DFT results

ordered Sb2Se1.5Te1.5 (Pm) was studied in PBE+D3(BJ), where its formation energy equals -0.19 eV per atom.

ordered Hf2Si2PI0.5Cl0.5 (I4mm) was studied in PET-OMat-S (machine-learned potential), where its formation energy equals -0.70 eV per atom.

Within DFT-PBEsol, a sheet of Ga6Te3Se2S is found to have a formation energy of -0.41 eV per atom.

Within rev-vdW-DF2, a sheet of CuAlPBr (R3m) (1 layer) is found to have a formation energy of -0.12 eV per atom.

KAlF4 (P4/mbm) was studied in DFT-PBEsol, where its formation energy equals -3.33 eV per atom.

ordered In0.25Ga0.5Al0.25P (Pm) was studied in DFT (LDA), where its formation energy equals -0.41 eV per atom.

AlB2 (P6/mmm) was studied in DFT-PBE (remark: doubtful: it includes the strain energy of another functional's geometry), where its formation energy equals -0.07 eV per atom. As measured, it has a formation enthalpy of -67 kJ/mol (hexagonal).

Within PET-OMAD-S (machine-learned potential), a two-dimensional structure of BiInSb2Te6 (Cm) (1 layer) (remark: doubtful: it includes the strain energy of another functional's geometry) is found to have a formation energy of -0.16 eV per atom.

LaAl2Ge2 (P-3m1) was studied in DFT-PBEsol (remark: doubtful: it includes the strain energy of another functional's geometry), where its formation energy equals -0.49 eV per atom.

Within DFT-PBE, TiTaRu2Al2 (Pmm2) (remark: doubtful: it includes the strain energy of another functional's geometry) is found to have a formation energy of -0.43 eV per atom.

InGa5Te6 (Cm) was studied in SevenNet-0+D3(BJ) (machine-learned potential), where its formation energy equals -0.30 eV per atom.

M-YTaO4 was studied in SevenNet-l3i5 (machine-learned potential), where its formation energy equals -3.25 eV per atom. In the lab, it shows a formation enthalpy of -2067 kJ/mol (powder, 298 K, oxide melt solution calorimetry).

Within r2SCAN+D4, KI (Pm-3m) (remark: doubtful: it includes the strain energy of another functional's geometry) is found to have a formation energy of -1.81 eV per atom. Experiment gives KI (Fm-3m) a formation enthalpy of -327.9 kJ/mol (298 K).

Within PET-OMat-S (machine-learned potential), Ni3Fe4Pd2Co3 (P321) is found to have a formation energy of 0.03 eV per atom.

Lu3ScS4 (Pm-3m) was studied in MACE-MPA-0 (machine-learned potential), where its formation energy equals -1.87 eV per atom.

Within SevenNet-0 (machine-learned potential), AgTlTe (Pnma) is found to have a formation energy of -0.25 eV per atom. Measurements on AgTlTe (Pnma) find a formation enthalpy of -63.6 kJ/mol (298 K, EMF).